DFT results

Task: estimate the DFT-PBEsol result for ordered In0.5Ga0.5N (space group #160) (+3% uniaxial strain along [0001]).
Answer: elastic Debye temperature 459.4 K

Task: estimate the DFT-PBEsol result for In2GaN3 (space group I4/mmm) (on the lattice of Sc2GaN3).
Answer: lowest optical phonon at the zone centre (negative if imaginary) -59.87 cm⁻¹, mean electronic relative permittivity 8.792 and long-wavelength refractive index (mean over directions) 2.965

Q: What does HSE03 give for ordered Sc0.5Ga0.5N (space group #166) (at 8 GPa)?
A: The theoretical band gap is 2.39 eV.

Q: What does DFT-r2SCAN give for AlMoC2 (space group P-6m2)?
A: The resistivity from phonons at 300 K (in the basal plane) is 10.48 μΩ cm, the resistivity from phonons at 300 K (along c) is 11.69 μΩ cm and the electrons' mean free path at 300 K is 14.98 nm.

Task: estimate the DFT-PBEsol result for ordered Sc0.5In0.5N (space group #160) (-0.8% biaxial strain in the (0001) plane).
Answer: strain normal to the (0001) plane 0.634 %

Task: estimate the PW91 result for Al2GaPAs2 (space group #119) (remark: doubtful).
Answer: mean electron mass 0.15 electron masses

Q: What does DFT-r2SCAN give for ZnTe (+3% biaxial strain in the (001) plane)?
A: The energy relative to the unstrained cell is 10.23 meV/atom and the mean in-plane stress, positive in tension is 1.878 GPa.

Q: What does DFT-PBEsol give for rock-salt SrSe (space group #225)?
A: The longitudinal speed of sound in a polycrystal is 4.268 km/s, the transverse speed of sound in a polycrystal is 2.511 km/s and the elastic Debye temperature is 267.1 K.

Task: estimate the HSE06@PBE result for rutile SnO2 (space group #136) (at 12 GPa).
Answer: theoretical smallest direct gap 3.352 eV
As measured, SnO2 (P42/mnm) has a band gap of 3.5 eV (n-type electrode).

Q: What does DFT-PBEsol give for half-Heusler TiCoSb (space group F-43m) (+1.2% biaxial strain in the (001) plane)?
A: The density is 7.586 g/cm³, the mean distance to the nearest neighbour is 2.533 Å, the shortest distance from Co to its first shell of neighbours is 2.533 Å, the longest distance from Co to its first shell of neighbours is 2.533 Å and the strain normal to the (001) plane is -0.744 %.

Q: What does TPSS give for ZnBa2N2 (space group #139)?
A: The hole mass (harmonic mean over directions) is 0.692 m_e.

Q: What does DFT-PBEsol give for SnAs (space group #225) (on the lattice of SnTe)?
A: The mean distance to the nearest neighbour is 3.139 Å and the mean distance from the As site to its 6 nearest neighbours is 3.139 Å.

Q: What does DFT-PBEsol give for Al2GaP3 (space group #119) (remark: without LO-TO splitting)?
A: The top optical phonon is 448 cm⁻¹.

Task: estimate the PET-OMAD-S (machine-learned potential) result for Al2CuCo (space group #225).
Answer: bulk modulus 154 GPa

Q: What does DFT-PBEsol give for blue gold (In2Au) (+0.5% uniaxial strain along [001])?
A: The volume is 23.4 Å³ per atom.
In experiments on unstrained In2Au (Fm-3m), the volume is 22.91 Å³/atom (diffraction).

Task: estimate the MACE-MPA-0 (machine-learned potential) result for HgSrO2 (space group #166) (+0.75% biaxial strain in the (0001) plane).
Answer: energy relative to the unstrained cell 0.643 meV/atom and mean in-plane stress, positive in tension 0.641 GPa

Task: estimate the HSE03 result for SnPbBeSe3 (space group #156).
Answer: theoretical band gap 0.00 eV

Task: estimate the DFT-PBEsol result for MoRu (space group #164) (on the lattice of RuIr).
Answer: mean distance to the nearest neighbour 2.603 Å and mean distance from the Mo site to its 12 nearest neighbours 2.711 Å

Q: What does PBE+D3(BJ) give for cubic BAs (+1.5% uniaxial strain along [111])?
A: The hole mass (harmonic mean over directions) is 0.233 m_e, the energy relative to the unstrained cell is 3.095 meV/atom and the uniaxial stress, positive in tension is 4.867 GPa.

Task: estimate the DFT-PBEsol result for Mo2Ta (space group #69) (remark: without LO-TO splitting).
Answer: top optical phonon 244 cm⁻¹

Task: estimate the DFT-r2SCAN result for ordered Al0.25Sc0.25In0.5N (space group #119).
Answer: hole mass (harmonic mean over directions) 0.837 m_e

Task: estimate the DFT (LDA) result for Cs2GeH6 (space group Fm-3m) (remark: without LO-TO splitting).
Answer: top optical phonon 1717 cm⁻¹

Task: estimate the DFT-PBEsol result for ordered PbTe0.25Se0.75 (space group #221).
Answer: transverse speed of sound in a polycrystal 1.845 km/s and elastic Debye temperature 197.1 K

Task: estimate the DFT-PBEsol result for Ga3Ta (space group #139) (on the lattice of TaAl3).
Answer: theoretical band gap 0.00 eV